Computed values

A zinc-on-germanium substitution in B20 CoGe (1 of 16 replaced) was studied in PBEsol, where its ΔE<sub>sub</sub> equals 0.4 eV.

Within r²SCAN, the trigonal Ga<sub>3</sub>PAsSb(11-20) surface [#156] (slab thickness = 4.1 Å) is found to have a CBM depth below vacuum of 3.7 eV.

Within PET-OMat-S (machine-learned potential), a neutral germanium vacancy (next to 3 Si and 1 Sn) in monoclinic Sn<sub>4</sub>Ge<sub>3</sub>Si<sub>5</sub> [#8] (relative to the pure elements, supercell of 36 atoms) is found to have a defect formation enthalpy ΔH<sub>f</sub> of 1.7 eV.

Within MS2, a 2D slab of rhombohedral NbSTe [#160] (layer number N = 1) (remark: doubtful) is found to have a vacuum work function of 5.0 eV.

Within PET-OMat-S (machine-learned potential), neutral tungsten on the molybdenum site in hexagonal MoW<sub>2</sub>N<sub>3</sub> [#187] (relative to the pure elements, supercell of 24 atoms) is found to have a defect formation enthalpy ΔH<sub>f</sub> of 0.4 eV.

CoNi2Al3 [P-3m1] was studied in r²SCAN, where its DOS near E<sub>F</sub> (about ±0.4 eV) equals 0.570 states/eV per atom.

the alpha-cristobalite-like CO<sub>2</sub>(001) surface [#92] (slab thickness = 12.7 Å) was studied in PBE, where its surface energy σ equals -0.7 J m-2.

Within LDA, the rhombohedral Ga<sub>2</sub>Li<sub>3</sub>(0001) surface [#166] (slab thickness = 18.4 Å) is found to have a DOS near E<sub>F</sub> (about ±0.2 eV) of 0.346 states/eV per atom.

Within HSE06@PBE, monoclinic La8O8TeSSe2 [C2/m] is found to have a calculated E<sub>g</sub> of 3.4 eV.

the rhombohedral Al<sub>2</sub>GaIn<sub>2</sub>P<sub>5</sub>(11-20) surface [#160] (slab thickness = 4.0 Å) was studied in PBEsol, where its VBM depth below vacuum equals 5.7 eV.

the tetragonal Ga<sub>3</sub>In<sub>2</sub>PAs<sub>4</sub>(100) surface [#119] (slab thickness = 8.2 Å) was studied in PBEsol, where its surface energy σ equals 0.6 J m-2.

Within r²SCAN, a neutral platinum vacancy in B19 PtTi (supercell size: 32 atoms) is found to have a mean radial displacement of the defect's first coordination shell (positive outward) of -0.032 angstrom and a largest atomic shift in the host crystal of 0.127 angstrom.

cubic PdRbCsBr<sub>6</sub> [#216] was studied in HSE06, where its calculated E<sub>g</sub> equals 1.5 eV.

Within RPBE+D3, the β-Ga<sub>2</sub>O<sub>3</sub>(100) surface (slab thickness = 17.7 Å) (remark: doubtful: it includes the strain energy of another functional's geometry) is found to have a surface energy σ of 0.6 J m-2.

the rhombohedral Si<sub>2</sub>CGe(11-20) surface [#160] (slab thickness = 3.4 Å) was studied in SevenNet-l3i5 (machine-learned potential), where its surface energy σ equals 0.8 J m-2.

Within PBEsol, Al7P6As [Cm] is found to have a unit-cell parameter a of 16.94 angstrom, a cell parameter along the b axis of 3.891 angstrom and a cell length c of 9.522 angstrom.

Within HSE06, rhombohedral YKS<sub>2</sub> [#166] is found to have a calculated E<sub>g</sub> of 3.3 eV. Measurements on YKS2 (R-3m) find an optical gap of 4.01 eV (at room temperature, from photoluminescence excitation spectra, on an Eu-doped single crystal).

Within HSE06@PBE, orthorhombic SiO<sub>2</sub> [#33] is found to have a calculated E<sub>g</sub> of 7.4 eV. In the lab, SiO2 (hexagonal, P3121) shows a band gap of 8.9 eV (direct).

Within rVV10, the hexagonal Sn(0001) surface [#194] (H-capped slab of thickness 3.8 Å) is found to have a CBM depth below vacuum of 4.7 eV.

Within r²SCAN, the cubic Ru<sub>2</sub>NbTi(110) surface [#225] (slab thickness = 6.6 Å) is found to have a vacuum work function of 4.6 eV.

Al3GaSb3Bi [Pmm2] was studied in PBE+D3(BJ), where its CBM effective mass equals 0.12 m0.

the tetragonal VF<sub>2</sub>(001) surface [#136] (slab thickness = 8.2 Å) was studied in PBE+U, where its magnetic moment per atom equals 1.0 μB per atom.

cubic WRbKCl<sub>6</sub> [#216] was studied in PBEsol, where its V/N equals 26 Å3/atom.

Within PBEsol, the monoclinic PdPtSi<sub>2</sub>(010) surface [#11] (slab thickness = 7.1 Å) is found to have a DOS near E<sub>F</sub> (about ±0.2 eV) of 0.360 states/eV per atom.